Simulation summary

1. Al4Ga2InN7 (R3m): r²SCAN V/N 11 Å3/atom
2. LaRu2Si2 (I4/mmm): r²SCAN V/N 18 Å3/atom
3. NiCoRuV (Pmmm): LDA V/N 11 Å3/atom
4. Al6CuNi2 (Immm): MACE-MPA-0 (machine-learned potential) V/N 15 Å3/atom
5. CeAg2N2 (P-3m1): r²SCAN V/N 15 Å3/atom
6. CuS2C2O6Cl6 (P-1): LDA (remark: doubtful) V/N 15 Å3/atom
7. AlSnTe3 (P-31m): r²SCAN+D3(BJ) V/N 32 Å3/atom
8. Al3B4N7 (R3m), under uniaxial strain of -1% in the [11-20] direction: PBEsol V/N 8 Å3/atom
9. CdGeI4 (C2/m): rev-vdW-DF2 V/N 36 Å3/atom
10. Mo2Zr Laves phase: LDA V/N 17 Å3/atom [lab value: volume = 18.36 Å³/atom (diffraction)]
11. PtSn2TaS8 (P2/m), biaxially strained by +1% in the (001) plane: rev-vdW-DF2 V/N 22 Å3/atom
12. In4Te3 (Pnnm), biaxially strained by -4.5% in the (100) plane: r²SCAN V/N 31 Å3/atom [lab value: unstrained In4Te3 (Pnnm): volume = 31.62 Å³/atom (diffraction)]
13. CdZnS2 (P3m1): Stillinger-Weber (force field) V/N 22 Å3/atom
14. AlHg2CuSe4 (Cm), under uniaxial strain of +2% in the [001] direction: WC V/N 24 Å3/atom
15. Sn4SiGe3 (Pmm2): r²SCAN V/N 28 Å3/atom
16. GeClF3 (Cmc21), external pressure of 4 GPa: LDA V/N 14 Å3/atom